DFT results

According to PBEsol, ordered Sn0.5Ge0.5 (C2/m, #12) (-0.8% biaxial strain in the (001) plane) has a density of states within about 0.2 eV of the Fermi level of 0.035 states/eV per atom, an energy relative to the unstrained cell of 1.201 meV/atom and a mean in-plane stress, positive in tension of -0.791 GPa.

At the PET-OMAD-S (machine-learned potential) level, NiSbSn (R-3m) (-1.5% biaxial strain in the (0001) plane, other dimensions held) shows an energy relative to the unstrained cell of 5.555 meV/atom and a mean in-plane stress, positive in tension of -3.028 GPa.

As measured, Si (Fd-3m) has a volume of 20.02 Å³/atom (300 K, diffraction). At the PET-OMat-S (machine-learned potential) level, open-framework Si (Si24) (Cmcm, #63) shows a volume of 22.0 Å³ per atom.

At the HSE06+D3 level, CH4N2Se (P4/nmm, #129) shows a mean electron mass of 0.73 electron masses.

According to PBEsol, CaTiH6 (R-3m, #166) (remark: doubtful: it relaxed to a cell whose proportions differ from the given one's by over 8%) has an energy of formation of -0.07 eV per atom.

At the vdW-DF3-opt2 level, C4H7I2NS2 (Cc, #9) (remark: doubtful) shows a mean electron mass of 7.43 electron masses.

According to MEAM (force field), V7Ni (Im-3m, #229) has a lowest optical phonon at the zone centre (negative if imaginary) of 124.7 cm⁻¹.

At the PBEsol level, Zr2GaB (R-3m, #166) shows an energy of formation of -0.51 eV per atom.

At the PBEsol+DMFT level, ZrNi2Cd3 (P6/mmm, #191) shows a largest lasting moment of a d shell in the paramagnet of 0.091 μB, a largest instantaneous moment of a d shell of 0.960 μB and a mass enhancement of the quasiparticles of 1.217.

At the HSEsol+SOC level, Pt5PbP (P4/mmm) (-2.4% biaxial strain in the (110) plane) shows a theoretical band gap of 0.00 eV.

In the lab, BaIn2O4 (monoclinic, P21/c) shows a band gap of 2.8 eV (powder, diffuse reflectance). At the PBEsol level, BaIn2O4 (P21/m) shows a theoretical band gap of 2.20 eV.

According to r2SCAN, LiCo2SbSe4 (I-42m, #121) (-1.5% biaxial strain in the (001) plane) has a lattice constant a of 5.380 Å, a lattice constant c of 12.16 Å, a density of 5.307 g/cm³, a mean distance to the nearest neighbour of 2.358 Å, a shortest distance from Sb to its first shell of neighbours of 2.711 Å and a longest distance from Sb to its first shell of neighbours of 2.711 Å.

At the PET-OMAD-S (machine-learned potential) level, AlAsS2 (P2/c, #13) (at 1.5 GPa) shows a volume of 18.8 Å³ per atom.

According to PBEsol, Ti6Nb3FeRu2 (Cmmm) has an energy of formation of -0.30 eV per atom.

According to r2SCAN, Sc2TaNbO8 (Pnc2, #30) (at 16 GPa) has a longest distance from O to its first shell of neighbours of 2.097 Å and a change in volume of -6.366 %.

At the PET-MAD-S 1.6 (machine-learned potential) level, Hf2SC MAX phase (P63/mmc, #194) shows an energy of formation of -1.53 eV per atom.